With r²SCAN, we obtain for the sodium bismuth iron oxide Na$_{2}$BiFeO$_{4}$ (P2/m) (on the lattice of Na2TlFeO4) a largest on-site spin moment of 4.006 μB. With HISS, we obtain for CeCuHf2N4 (Cmcm) a largest on-site spin moment of 0.915 μB. With HSE, we obtain for WMn$_{3}$Te$_{8}$ (R-3m) a largest on-site spin moment of 3.931 μB. Calculations on FeNb$_{2}$Se$_{6}$ (C2/m) with HSE yield a largest on-site spin moment of 3.051 μB. Calculations on RaIrPtO$_{6}$ (P312) with r²SCAN yield a largest on-site spin moment of 1.357 μB. Calculations on In$_{2}$CuMnS$_{4}$ (Amm2) with HSEsol yield a largest on-site spin moment of 4.252 μB. Calculations on TaMnIr$_{6}$ (P4/mmm) (uud state) with WC yield a largest on-site spin moment of 2.873 μB. As measured, CuCrO2 (R-3m) has an ordered moment of 2.8 μB (for Cr, give or take 0.2, the largest moment of an elliptical helix, at 5 K, by neutron diffraction, on a single crystal). With GGA-PBEsol, we obtain for 2H-CuCrO$_{2}$ (ε$_{biax}$ = +1.5% in the (0001) plane, all other strains zero) a largest on-site spin moment of 2.836 μB, a magnetocrystalline anisotropy per atom (positive favours an easy axis over an easy plane) of 0.013 meV/atom, a magnetocrystalline anisotropy energy density (positive for an easy axis) of 0.190 MJ/m³, an orbital magnetic moment μ$_{L}$ of the most magnetic species of -0.031 μB, a strain energy of 4.478 meV/atom and a mean in-plane normal stress in the tension-positive convention of 4.748 GPa. With r²SCAN, we obtain for SrCoGaO$_{6}$ (P312) a largest on-site spin moment of 1.388 μB. Calculations on Mn1 O6 Pb2 W1 (P21/c) with TM (remark: not the ground state) yield a largest on-site spin moment of 4.394 μB. Calculations on scheelite-type GdAsO$_{4}$ (in the GdTaO$_{4}$ lattice) with HSE12 yield a largest on-site spin moment of 6.965 μB. In the lab, Ni2GeO4 (Fd-3m) shows an ordered moment of 2.2 μB (cubic, for Ni, 4.2 K). Calculations on Ni$_{2}$GeO$_{4}$ (Fd-3m) with WC yield a largest on-site spin moment of 1.575 μB.